Computed values

Within MN15-L, BaBe2NiB2O6F2 [P-3] is found to have a maximum local spin moment of 1.781 μ_B. Within r²SCAN+rVV10, C8H28F6N2O4V2 [P-1] (at 2 GPa) is found to have a maximum local spin moment of 1.033 μ_B. RbAgRuCl6 [P312] was studied in HSE06 hybrid DFT (remark: doubtful: the run may have ended in a false, metastable or unconverged electronic or spin state), where its maximum local spin moment equals 1.325 μ_B. Within r2SCAN meta-GGA, orthorhombic Ca₂CoCuN₂ [Pmmm] is found to have a maximum local spin moment of 1.503 μ_B. Within DD-RSH-CAM, tetragonal C₄H₁₂Cl₂CoN₂₀ [P4nc] is found to have a maximum local spin moment of 0.933 μ_B. trigonal Ca₂CoI₆ [P3̄1m] (at p = 1 GPa) was studied in rev-vdW-DF2, where its maximum local spin moment equals 2.337 μ_B. monoclinic Na₂ScCrSe₄ [P2/m] (120° spiral spin structure) was studied in DFT-LDA, where its maximum local spin moment equals 2.762 μ_B and its total energy with respect to the solution started from parallel spins equals 7.962 meV per Cr atom. Within HSE06 hybrid DFT, tetragonal CrRh₂Pb [I4/mmm] (lattice parameters set to CrRh₂Sn values) is found to have a maximum local spin moment of 3.393 μ_B. Within AM05, tetragonal CaMnSb₂ [P4/nmm] ((001) in-plane biaxial strain of +1.5%) is found to have a maximum local spin moment of 3.961 μ_B. tetragonal FeGe₂ [P4/mmm] (alternating spin-up and spin-down (001) planes) was studied in DFT (PBEsol), where its maximum local spin moment equals 0.144 μ_B and its energy relative to the ferromagnetically initialized state equals 0.16 meV per Fe atom. Measurements on FeGe2 (I4/mcm) find an ordered moment of 1 μB (for Fe, 4.2 K, approximate). Within HSE06 hybrid DFT, tetragonal CrSe [I4̄m2] is found to have a maximum local spin moment of 3.598 μ_B. Experiment gives CrSe (P63/mmc) an ordered moment of 2.9 μB (powder, for Cr, in the basal plane, neutron diffraction). Within HSE06 hybrid DFT, alpha-Fe2O3 [R-3c] (at 5 GPa) (remark: doubtful: the result may owe much to the strain of another method's geometry) is found to have a maximum local spin moment of 1.000 μ_B. Experimentally, Fe2O3 (α, corundum, R-3c) at ambient pressure has an ordered moment of 5 μB (for Fe). Within HSE06 hybrid DFT, tetragonal RaCrS₂ [P4/nmm] ((001) in-plane biaxial strain of +4.5%) is found to have a maximum local spin moment of 3.457 μ_B. tetragonal O [P4₂/mnm] was studied in rev-vdW-DF2, where its maximum local spin moment equals 0.812 μ_B and its median optical transition energy E_med equals 13.63 eV. Within WC, trigonal CsCrTeO₆ [P312] (at p = 5 GPa) is found to have a maximum local spin moment of 0.952 μ_B. monoclinic CsVAs₂O₇ [C2] ((010) in-plane biaxial strain of +4.5%) was studied in AK13, where its maximum local spin moment equals 1.966 μ_B. cubic Cr₄SnS₈ [F4̄3m] (uudd state) was studied in HSEsol, where its maximum local spin moment equals 2.904 μ_B. Within DFT-LDA, monoclinic NpCuS₂ [P2₁/c] is found to have a maximum local spin moment of 3.415 μ_B. wurtz-stannite Cu₂FeSiS₄ (uudd state) was studied in PBEsol+U, where its maximum local spin moment equals 3.301 μ_B. As measured, Cu2FeSiS4 (Pmn21) has an ordered moment of 2.9 μB (for Fe, 2 K, neutron powder diffraction). rhombohedral Mg₂MoInO₆ [R3] was studied in HSE06 hybrid DFT, where its maximum local spin moment equals 0.872 μ_B. Within DFT (PBEsol), Eu3SnZnTe5 [R3m] is found to have a maximum local spin moment of 6.849 μ_B. Within TM, orthorhombic CrFBr₂ [Immm] is found to have a maximum local spin moment of 2.873 μ_B. tetragonal Cs₂FeBrF₆ [I4/mmm] (uniaxial strain ε = -1.2% along [110]) was studied in DFT (PBEsol), where its maximum local spin moment equals 4.046 μ_B, its E_strained − E_unstrained equals 0.573 meV atom⁻¹ and its axial stress under uniaxial loading (tensile positive) equals -0.535 GPa. orthorhombic VSnS₃Se [Ima2] was studied in HSE06 hybrid DFT (remark: doubtful: the run may have ended in a false, metastable or unconverged electronic or spin state), where its maximum local spin moment equals 1.456 μ_B.